Q: What does HSE06 hybrid DFT give for tetragonal Sn2CsBr5 in I4/mcm (+3% uniaxial strain along [110])?
A: The theoretical energy gap is 3.2 eV.
Measurements on unstrained Sn2CsBr5 (I4/mcm) find an optical gap of 3.3 eV (powder, diffuse reflectance).

Task: estimate the vdW-DF-cx result for In2Pb7 in P-31m (remark: doubtful).
Answer: D(E) averaged from about 0.2 eV below to about 0.2 eV above EF 0.426 states/eV per atom

Task: estimate the WC result for orthorhombic GaCo6Fe5 in Cmmm.
Answer: net magnetization 1.9 μB/atom

Q: What does r2SCAN meta-GGA give for trigonal Co8MoW2Ti in P3m1?
A: The net magnetization is 1.2 μB/atom.

Task: estimate the rVV10 result for tetragonal carbon ditelluride (CTe2) in P4_2/mnm.
Answer: V/N 35 A^3/atom

Task: estimate the DFT-LDA result for tetragonal Co3ZrTi2 in P4/mmm.
Answer: D(E) averaged from about 0.2 eV below to about 0.2 eV above EF 0.832 states/eV per atom, polycrystalline shear modulus in the Voigt-Reuss-Hill approximation 58.87 GPa, Hill-averaged Young's modulus 160.6 GPa, single-crystal elastic constant C11 270.3 GPa, single-crystal elastic constant C12 182.9 GPa and single-crystal elastic constant C13 134.1 GPa

Q: What does DFT-LDA give for tetragonal Pb2TeSe in P4/mmm?
A: The theoretical energy gap is 0.0 eV.
In experiments on PbSe0.5Te0.5 (alloy, Fm-3m), the band gap is 0.3 eV (300 K, optical gap).

Q: What does DFT-LDA give for tetragonal PdRu3Sc4 in I4/mmm (remark: doubtful: it includes the strain energy of another functional's geometry)?
A: The energy difference ΔE with respect to the P4/mmm ordered configuration is 1.155 meV per atom.